hexagonal tricobalt nitride was studied in PET-OMat-S (machine-learned potential) (remark: without LO-TO splitting), where its highest-frequency Γ mode without LO–TO splitting equals 549 cm-1.

Within GGA-PBEsol, dipotassium oxide [Pnma] (remark: without LO-TO splitting) is found to have a highest-frequency Γ mode without LO–TO splitting of 319 cm-1.

La2PtCuN [P4/mmm] was studied in HSE (remark: without LO-TO splitting), where its highest-frequency Γ mode without LO–TO splitting equals 657 cm-1.

ordered In₀.₅Ga₀.₂₅Al₀.₂₅Sb₀.₇₅As₀.₂₅ [P1] ((001) in-plane biaxial strain of +2%) was studied in GGA-PBEsol (remark: without LO-TO splitting), where its highest-frequency Γ mode without LO–TO splitting equals 315 cm-1.

Within GGA-PBEsol, TaAlIr₃ [Cmcm] (remark: without LO-TO splitting) is found to have a highest-frequency Γ mode without LO–TO splitting of 341 cm-1.

Within GGA-PBEsol, Nb₂MoRu₄Cu [P4/mmm] (remark: without LO-TO splitting) is found to have a highest-frequency Γ mode without LO–TO splitting of 256 cm-1.

ordered Ta₀.₂₅Nb₀.₇₅C [Pm-3m] was studied in GGA-PBEsol (remark: without LO-TO splitting), where its highest-frequency Γ mode without LO–TO splitting equals 602 cm-1.

zinc hexafluorostannate [P312] was studied in PET-MAD-S 1.6 (machine-learned potential) (remark: without LO-TO splitting), where its highest-frequency Γ mode without LO–TO splitting equals 598 cm-1.

Within r²SCAN, Zr₂VFe₃ [R-3m] (remark: doubtful; without LO-TO splitting) is found to have a highest-frequency Γ mode without LO–TO splitting of 318 cm-1.

In the lab, MoSSe (P3m1) shows a highest zone-centre phonon of 442 cm⁻¹ (film, 1 layer, 10 K, Raman). Within GGA-PBEsol, MoSSe [Pnma] (remark: without LO-TO splitting) is found to have a highest-frequency Γ mode without LO–TO splitting of 361 cm-1.

CaLiAl [P-62m] was studied in PET-OMat-S (machine-learned potential) (remark: doubtful: it relaxed to a cell whose proportions differ from the given one's by over 8%; without LO-TO splitting), where its highest-frequency Γ mode without LO–TO splitting equals 279 cm-1.

TiTa₂C₂ [Immm] was studied in GGA-PBEsol (remark: without LO-TO splitting), where its highest-frequency Γ mode without LO–TO splitting equals 672 cm-1.

Measurements on AlN (F-43m) find a highest zone-centre phonon of 646 cm⁻¹ (film, infrared spectroscopic ellipsometry). 3C-aluminum nitride was studied in HSE (remark: without LO-TO splitting), where its highest-frequency Γ mode without LO–TO splitting equals 664 cm-1.

Within PET-OMAD-S (machine-learned potential), strontium stannate [R-3] (remark: without LO-TO splitting) is found to have a highest-frequency Γ mode without LO–TO splitting of 591 cm-1.

TiCu2Al [Fm-3m] (-1% biaxial strain in the (110) plane) was studied in HSE (remark: without LO-TO splitting), where its highest-frequency Γ mode without LO–TO splitting equals 305 cm-1.

KLaSe₂ [P-3m1] was studied in r²SCAN (remark: without LO-TO splitting), where its highest-frequency Γ mode without LO–TO splitting equals 178 cm-1.

Mo₃Cu [P2/m] was studied in GGA-PBEsol (remark: without LO-TO splitting), where its highest-frequency Γ mode without LO–TO splitting equals 238 cm-1.

Within GGA-PBEsol, YScRuAg [P4mm] (remark: without LO-TO splitting) is found to have a highest-frequency Γ mode without LO–TO splitting of 263 cm-1.

CuAgSn [P4/nmm] was studied in BEEF-vdW (remark: without LO-TO splitting), where its highest-frequency Γ mode without LO–TO splitting equals 166 cm-1.

Within r²SCAN, NaAgF₆ [R-3m] (external pressure of 1.5 GPa) (remark: without LO-TO splitting) is found to have a highest-frequency Γ mode without LO–TO splitting of 633 cm-1.

Within SOGGA, AgRhS₂ [P3m1] (remark: without LO-TO splitting) is found to have a highest-frequency Γ mode without LO–TO splitting of 408 cm-1.

TiTaNb₂Ge₂ [P4mm] was studied in r²SCAN (remark: without LO-TO splitting), where its highest-frequency Γ mode without LO–TO splitting equals 322 cm-1.

ordered HgGe₀.₅Si₀.₅As₂ [I-4] (uniaxial [001] strain of +1%) was studied in GGA-PBEsol (remark: without LO-TO splitting), where its highest-frequency Γ mode without LO–TO splitting equals 359 cm-1.

Ga2Al3N5 [R3m] (-3.6% biaxial strain in the (0001) plane) was studied in r²SCAN (remark: without LO-TO splitting), where its highest-frequency Γ mode without LO–TO splitting equals 895 cm-1.

Within rVV10, CdSn₂I₆ [C2/m] (uniaxial [100] strain of -1%) (remark: without LO-TO splitting) is found to have a highest-frequency Γ mode without LO–TO splitting of 131 cm-1.

La₃Mg₂Ga [P-3m1] was studied in GGA-PBEsol (remark: without LO-TO splitting), where its highest-frequency Γ mode without LO–TO splitting equals 214 cm-1.

Measurements on Ge0.875Sn0.125 (alloy, diamond cubic, biaxially strained, Fd-3m) find a highest zone-centre phonon of 295 cm⁻¹ (film, 125 K, Raman spectroscopy). Within r²SCAN, ordered Ge₀.₈₇₅Sn₀.₁₂₅ [Cm] (remark: without LO-TO splitting) is found to have a highest-frequency Γ mode without LO–TO splitting of 286 cm-1.

MgZr₂Ge [P4/mmm] was studied in PET-MAD-S 1.6 (machine-learned potential) (remark: without LO-TO splitting), where its highest-frequency Γ mode without LO–TO splitting equals 318 cm-1.

Within PET-OMat-S (machine-learned potential), ordered CuS₀.₄Se₀.₂Te₀.₄ [R3m] (remark: without LO-TO splitting) is found to have a highest-frequency Γ mode without LO–TO splitting of 325 cm-1.

Within GGA-PBEsol, LuAu₂AgGa₂ [P-3m1] (remark: without LO-TO splitting) is found to have a highest-frequency Γ mode without LO–TO splitting of 186 cm-1.

PbGe₄S₂Se₃ [R3m] was studied in GGA-PBEsol (remark: without LO-TO splitting), where its highest-frequency Γ mode without LO–TO splitting equals 241 cm-1.

Within GFN1-xTB (tight binding), ordered InAs₀.₇₅Sb₀.₂₅ [P3m1] (remark: without LO-TO splitting) is found to have a highest-frequency Γ mode without LO–TO splitting of 233 cm-1.